* tetragonal Br2Cl2K2Mg (#139): LDA volume 26.4 Å3/atom
* tetragonal AlCr2 (#140): PBEsol volume 12.9 Å3/atom
* tetragonal Ir5V4W (#123): PBEsol volume 13.7 Å3/atom
* rhombohedral elemental sulfur (#166): rVV10 volume 22.3 Å3/atom; vs measured: S (Fddd): volume 25.52 Å³/atom (diffraction)
* rhombohedral SbSc2Se (#166): GAM volume 23.4 Å3/atom
* rhombohedral GeInTe3 (#148), -3% biaxial strain in the (0001) plane: HSE06+D3 volume 30.7 Å3/atom
* Pd2Co3Pt2Ni (I-4m2), +0.75% biaxial strain in the (100) plane: PBEsol volume 12.9 Å3/atom
* Ta3W3Mo2 (Cmm2): PBEsol volume 16.2 Å3/atom
* CrP (I41md): SevenNet-l3i5 (machine-learned potential) volume 12.0 Å3/atom; vs measured: CrP (Pnma): volume 12.47 Å³/atom (diffraction)
* Ca2RuBiO6 (C2/m): LDA (remark: doubtful) volume 12.9 Å3/atom
* triclinic CuO8W2Y (#2): SevenNet-l3i5 (machine-learned potential) volume 13.6 Å3/atom; vs measured: CuO8W2Y (P1): volume 12.59 Å³/atom (diffraction)
* VFe2Ni5 (I4/mmm): r2SCAN (remark: doubtful) volume 11.2 Å3/atom